{"formula": "ordered W0.5Mo0.5", "sg": "Pmmm, No. 47", "case": "(001) face, 4.4 Å thin film", "xc": "DFT (PBE)", "WF [eV]": 4.50}
{"formula": "ordered Ge1.5Si1.5N4", "sg": "Pm, No. 6", "case": "neutral silicon vacancy defect (site 3 of 3), 28-atom host supercell", "xc": "DFT (PBEsol)", "remark": "doubtful: differences from other cells or methods may come from unequal k-meshes, smearings or other settings", "largest atomic spin magnetic moment [μB]": 0.330}
{"formula": "In2 Te3", "sg": "R-3m, No. 166", "case": "2D slab, 2-layer", "xc": "PBE+D3(BJ)", "cleavage energy E_cl [J m-2]": 0.56}
{"formula": "B6 Sr1", "sg": "Pm-3m, No. 221", "case": "(311) face, 5.0 Å thin film", "xc": "DFT (PBEsol)", "CBM depth below vacuum [eV]": 3.45}
{"formula": "Hf1 S8 Sn1 Zr2", "sg": "Cm, No. 8", "case": "2D slab, 2-layer", "xc": "r2SCAN+D3(BJ)", "avg. NN distance r_NN [Å]": 2.542, "geometric thickness (center to center of the outermost atoms) [Å]": 8.979, "average layer-to-layer distance [Å]": 5.925}
{"formula": "ferroelectric LiNbO3", "sg": "R3c, No. 161", "case": "(11-20) face, 7.7 Å thin film", "xc": "DFT (PBEsol)", "theoretical bandgap energy [eV]": 2.87, "expt.": "bulk LiNbO3 (ferroelectric, R3c): optical gap 3.78 eV (direct, optical absorption)"}
{"formula": "zinc blende HgTe", "xc": "revTPSS", "cell volume per atom [Å^3/atom]": 35.6, "expt.": "volume 33.50 Å³/atom (diffraction)"}
{"formula": "Al1 Cr4 Cu1 S8", "sg": "I-4m2, No. 119", "xc": "DFT (PBE)", "largest atomic spin magnetic moment [μB]": 2.669, "expt.": "Al1 Cr4 Cu1 S8 (orthorhombic distorted breathing pyrochlore, Imm2): ordered moment 2.2 μB (for Cr, 2 K, powder neutron diffraction)"}
{"formula": "RbLiF2", "sg": "C2/c", "case": "(001) surface, 11.6 Å film", "xc": "DFT (PBE)", "remark": "doubtful: it includes the strain energy of another functional's geometry", "E_surf [J m-2]": 0.45}
{"formula": "Pb6 S5 Se1", "sg": "C2/m, No. 12", "case": "(010) face, 12.6 Å thin film", "xc": "HSE06@PBE", "CBM depth below vacuum [eV]": 3.37}
{"formula": "Pb3 S2 Se1", "sg": "P-3m1, No. 164", "case": "(11-20) face, 6.3 Å thin film", "xc": "WC", "theoretical bandgap energy [eV]": 0.00}
{"formula": "Ni1 P1 S3", "case": "2D slab", "xc": "optB86b-vdW", "remark": "not the ground state", "near-Fermi-level density of states (DOS, window half-width ≈ 0.4 eV) [states/eV per atom]": 0.357, "spin polarisation of the electronic states near the Fermi level [%]": 0.22, "largest atomic spin magnetic moment [μB]": 1.195}
{"formula": "C2 Si1 Zr1", "sg": "R3m, No. 160", "xc": "SevenNet-0 (machine-learned potential)", "remark": "without LO-TO splitting", "ω_max(Γ) [cm^-1]": 761}
{"formula": "CuAl2-type CrSb2", "sg": "I4/mcm", "case": "neutral Sb vacancy, 24-atom cell, Cr-rich", "xc": "r2SCAN meta-GGA", "remark": "doubtful: it includes the strain energy of another functional's geometry", "formation enthalpy [eV]": 0.28}
{"formula": "Ge1 O4 Ti1", "sg": "I41/a, No. 88", "xc": "DFT (PBEsol)", "E_f [eV/atom]": -2.36}
{"formula": "Mo1 S4 Ti1", "sg": "P-6m2, No. 187", "case": "neutral sulfur-on-molybdenum antisite, 24-atom simulation cell, with respect to the elemental phases", "xc": "DFT-LDA", "remark": "doubtful: it includes the strain energy of another functional's geometry", "formation enthalpy [eV]": 5.40}
{"formula": "B6 P1", "sg": "R-3m, No. 166", "case": "neutral phosphorus vacancy defect, 28-atom host supercell", "xc": "HSE06@PBE", "theoretical E_LUMO − E_HOMO [eV]": 0.627, "total spin magnetic moment of the cell [μB]": 1, "largest atomic spin magnetic moment [μB]": 0.239}
{"formula": "Cd1 Mg1 O8 Sn2 Zn2", "sg": "C2/m, No. 12", "xc": "DFT-LDA", "m_e* [mₑ]": 0.19}
{"formula": "Cu1 Ta1", "sg": "R-3m, No. 166", "case": "(11-20) face, 9.8 Å thin film", "xc": "WC", "WF [eV]": 3.49}
{"formula": "Al1 N2 W1", "sg": "Cm, No. 8", "xc": "r2SCAN+rVV10", "near-Fermi-level density of states (DOS, window half-width ≈ 0.4 eV) [states/eV per atom]": 0.185}
{"formula": "Mo1 S1 Se1", "sg": "P-6m2, No. 187", "case": "neutral molybdenum-on-sulfur antisite, in-plane strain: +2% biaxial, plane: (0001), cell size: 24 atoms, μ_i = μ_i(pure element)", "xc": "rSCAN", "remark": "doubtful: it includes the strain energy of another functional's geometry", "formation enthalpy [eV]": 4.92}
{"formula": "Fe1 Ru1 S4", "sg": "P2/m, No. 10", "case": "at a (010) biaxial strain of +1.5%, indices referred to the ordered structure's axes", "xc": "HSE06 hybrid DFT", "theoretical width of the largest electronic gap close to E_F [eV]": 1.832, "theoretical E_LUMO − E_HOMO [eV]": 1.832}
{"formula": "C1 Si2", "sg": "C2221, No. 20", "case": "(010) face, 3.7 Å thin film", "xc": "r2SCAN meta-GGA", "near-Fermi-level density of states (DOS, window half-width ≈ 0.2 eV) [states/eV per atom]": 0.381}
{"formula": "Si2N2O", "sg": "Cmc21", "case": "(110) surface, 18.9 Å film", "xc": "PBE+D2", "CBM depth below vacuum [eV]": 2.99}